Q: What does r2SCAN meta-GGA give for La2CCl (space group R-3m, rhombohedral)?
A: The calculated density is 5.70 g/cm^3, the decomposition energy (negative if stable) is -39 meV/atom, the cohesive energy E_c is 5.46 eV per atom and the electronic DOS g(E_F) is 0.41 per eV per atom.

Task: estimate the r2SCAN meta-GGA result for LiKTe (space group P4/nmm, tetragonal).
Answer: volume per atom 30.1 Å³/atom
Experiment gives LiKTe (P4/nmm) a volume of 30.12 Å³/atom (diffraction).